Experimentally, Sc2W3O12 (Pbcn) has a volume of 18.19 Å³/atom (11 K, diffraction). Calculations on Sc2W3O12 (Pbcn) with r2SCAN meta-GGA yield a volume of 18.4 Å3/atom.

With r2SCAN meta-GGA, we obtain for BaCrN2 (#64) a volume of 16.2 Å3/atom.

Calculations on Co2FeRhSe6 (R3) with r2SCAN meta-GGA yield a volume of 17.4 Å3/atom.

With r2SCAN meta-GGA, we obtain for Ca3InAl (Cmcm) a volume of 30.1 Å3/atom.

Calculations on ordered Ba0.75Ca0.25Al2 (#160) with r2SCAN meta-GGA yield a volume of 24.6 Å3/atom.

With r2SCAN meta-GGA, we obtain for Zr6Ru5Pd (#71) a volume of 17.5 Å3/atom.

With r2SCAN meta-GGA, we obtain for Mg2Ru5AlB2 (#127) a volume of 12.8 Å3/atom.

Calculations on MgMn2Pd9 (#123) with r2SCAN meta-GGA yield a volume of 15.0 Å3/atom.

With r2SCAN+U, we obtain for Li2CdNiF6 (R3) a volume of 11.0 Å3/atom.

With r2SCAN meta-GGA, we obtain for NbPt5Zn (#123) a volume of 15.9 Å3/atom.

With r2SCAN meta-GGA, we obtain for Sc2Fe3Ga (#166) a volume of 15.2 Å3/atom.

With r2SCAN meta-GGA, we obtain for Sc2RuIn3 (#194) a volume of 20.6 Å3/atom.

With r2SCAN meta-GGA, we obtain for Mg6PtAg3 (P21/m) a volume of 18.0 Å3/atom.

With r2SCAN meta-GGA, we obtain for WCrPt6 (#123) a volume of 15.2 Å3/atom.

Calculations on Mg2In5Bi (#55) with r2SCAN meta-GGA yield a volume of 25.4 Å3/atom.

Calculations on C15H12N2O2 (#9) with r2SCAN+rVV10 yield a volume of 9.7 Å3/atom.

With r2SCAN meta-GGA, we obtain for AlTa4Se8 (F-43m) a volume of 21.9 Å3/atom.

Calculations on Mn2GaN (#12) with r2SCAN meta-GGA yield a volume of 12.0 Å3/atom.

With r2SCAN meta-GGA, we obtain for CaYPd2Si4 (Amm2) a volume of 18.2 Å3/atom.

Calculations on ZrCoRhIn (#216) with r2SCAN meta-GGA yield a volume of 16.4 Å3/atom.

With r2SCAN meta-GGA, we obtain for HfMnCo2Ir2Ga2 (#115) a volume of 13.8 Å3/atom.

Calculations on Sc3In3HfSe8 (R-3m) with r2SCAN+rVV10 yield a volume of 26.1 Å3/atom.

With r2SCAN meta-GGA, we obtain for Eu3TaO6 (R-3) a volume of 15.5 Å3/atom.

Calculations on RaCe2Mn2O7 (#139) with r2SCAN+U yield a volume of 13.6 Å3/atom.